Simulation summary

We ran PBE0@PBE on wurtzite zinc selenide and found that its calculated E_gap is 2.89 eV. Experimentally, ZnSe (P63mc) has a band gap of 2.8 eV (wurtzite, 0 K, direct).

When SnAlS2F (P4/mmm) is calculated with LDA, the elastic stiffness constant C44 is 51.62 GPa.

When Sr4Al2TaNbO12 (I4/mmm) is calculated with HSE06@PBE, the calculated Eg^dir is 2.770 eV.

When Ga5Al3Te8 (P3m1) is calculated with LDA (remark: doubtful: the gap is so narrow that the bands may be inverted), the average electron effective mass is 0.28 mₑ.

We ran MACE-MPA-0 (machine-learned potential) on YSc5N6 (P-3m1) and found that its E_f is -1.89 eV/atom.

We ran TPSS on In2GaAlSe6 (P-6m2) and found that its atomic volume is 25.1 Å^3/atom.

When Co3NiSi8 (Cmmm) (-4.5% biaxial strain in the (001) plane) is calculated with PBEsol (remark: doubtful), the energy difference ΔE with respect to the unstrained lattice is 60.57 meV/atom.

When zinc-blende niobium nitride (F-43m) is calculated with PBE (remark: doubtful: it includes the strain energy of another functional's geometry), the E − E_rocksalt is 250.4 meV/atom.

We ran MACE-MPA-0 (machine-learned potential) on HfTaMoC3 (P-3m1) (P-3m1 order with 33% unlike pairs) and found that its E_f is -0.54 eV/atom.

When α-chromia (+2% biaxial strain in the (10-10) plane) is calculated with PBEsol, the average electron effective mass is 1.63 mₑ.

We ran PBE on cubic sodium tantalate (Pm-3m) (+3% uniaxial strain along [001]) and found that its calculated Eg^dir is 2.935 eV. As measured, unstrained NaTaO3 (orthorhombic perovskite, Pnma) has a band gap of 4.0 eV.

We ran PBE on Cs3LuCl3Br3 (R3m) and found that its atomic volume is 44.7 Å^3/atom.

We ran PET-OMat-S (machine-learned potential) on TiWCS (P-6m2) and found that its bulk elastic modulus is 193 GPa.

When La2CuTiS6 (Fm-3m) is calculated with PBE, the density of states within about 0.2 eV of the Fermi energy is 0.311 states/eV per atom.

We ran PBE on silver (Ag) (Fm-3m) (-2% uniaxial strain along [001]) and found that its atomic volume is 17.7 Å^3/atom. In experiments on unstrained Ag (Fm-3m), the volume is 16.87 Å³/atom (diffraction).

We ran PBE on GeNi2O4 (I-42m) (on the lattice of GeCu2O4) and found that its mean distance to the closest neighbouring atom is 1.856 Å and its average nearest-neighbor distance at the 4-coordinate Ni site is 1.964 Å.